First-principles data

1. hexagonal Nb₄GaC₃ (P6₃/mmc): r2SCAN cell parameter a 3.153 Å, c-axis length 23.93 Å, density 7.696 g/cm3, mean nearest-neighbour distance 2.278 Å
2. tetragonal Pd₇In (I4/mmm): r2SCAN cell parameter a 3.952 Å, c-axis length 15.87 Å, density 11.52 g/cm3, mean nearest-neighbour distance 2.783 Å, shortest In–X distance (X in the first shell) 2.794 Å, first-shell In bond distance (max.) 2.815 Å
3. monoclinic NaCuMnSe₂ (Cm): r2SCAN cell parameter a 7.085 Å, b lattice parameter 4.093 Å, c-axis length 7.146 Å, density 4.799 g/cm3, mean nearest-neighbour distance 2.579 Å, β (conventional cell) 90.06 °
4. monoclinic ZnTa₂O₆ (C2), +2.4% biaxial strain in the (001) plane: r2SCAN cell parameter a 10.19 Å, b lattice parameter 3.942 Å, c-axis length 6.212 Å, density 7.551 g/cm3, mean nearest-neighbour distance 1.894 Å, shortest O–X distance (X in the first shell) 1.802 Å
5. rhombohedral ordered Sn₀.₄Si₀.₂Ge₀.₄ (R3m), +2.4% biaxial strain in the (0001) plane: r2SCAN cell parameter a 4.331 Å, c-axis length 51.67 Å, density 4.875 g/cm3, mean nearest-neighbour distance 2.558 Å, shortest Si–X distance (X in the first shell) 2.404 Å, first-shell Si bond distance (max.) 2.637 Å
6. triclinic C₁₀H₂₀MgO₁₂ (P1̄): r²SCAN+D3(BJ) cell parameter a 5.335 Å, b lattice parameter 6.368 Å, c-axis length 11.40 Å, density 1.652 g/cm3, mean nearest-neighbour distance 1.114 Å, shortest H–X distance (X in the first shell) 0.971 Å [experiment: a = 5.568, b = 6.366, c = 11.62 Å (296 K, X-ray diffraction, on the paper's own axes)]
7. rhombohedral TaS₂ (R3̄m), -1% uniaxial strain along [0001]: r²SCAN+D3(BJ) cell parameter a 3.365 Å, c-axis length 35.52 Å, density 7.011 g/cm3, mean nearest-neighbour distance 2.464 Å, shortest S–X distance (X in the first shell) 2.464 Å, first-shell S bond distance (max.) 2.464 Å [experiment: unstrained TaS2 (phase not stated): density 6.86 g/cm³; unstrained TaS2 (γ, C19 type, R-3m): a = 3.32 Å (X-ray diffraction)]
8. tetragonal Cs₃ReO₄ (I4̄2m): HSE06 cell parameter a 6.760 Å, density 5.480 g/cm3, mean nearest-neighbour distance 2.268 Å
9. monoclinic CaZnO₂ (P2₁/m), at 2 GPa: r2SCAN (remark: doubtful: a label or description may not fit the structure that was computed) cell parameter a 3.357 Å, b lattice parameter 4.656 Å, c-axis length 6.606 Å
10. tetragonal Na₃GaI₄ (I4/mmm), -1.5% uniaxial strain along [110]: HSE06 cell parameter a 6.510 Å, c-axis length 13.08 Å, density 3.871 g/cm3, mean nearest-neighbour distance 3.241 Å, shortest Na–X distance (X in the first shell) 3.216 Å, first-shell Na bond distance (max.) 3.271 Å
11. rhombohedral MgCd₄S₄Te (R3m), +2.4% uniaxial strain along [0001]: HSE06 cell parameter a 4.198 Å, c-axis length 52.98 Å, density 4.498 g/cm3, mean nearest-neighbour distance 2.564 Å, shortest Cd–X distance (X in the first shell) 2.550 Å, first-shell Cd bond distance (max.) 2.856 Å
12. tetragonal ordered Hf₀.₅Zr₀.₅O₂ (I4₁/amd): r2SCAN cell parameter a 5.063 Å, c-axis length 10.12 Å, density 8.541 g/cm3, mean nearest-neighbour distance 2.187 Å, shortest interatomic distance involving Zr 2.200 Å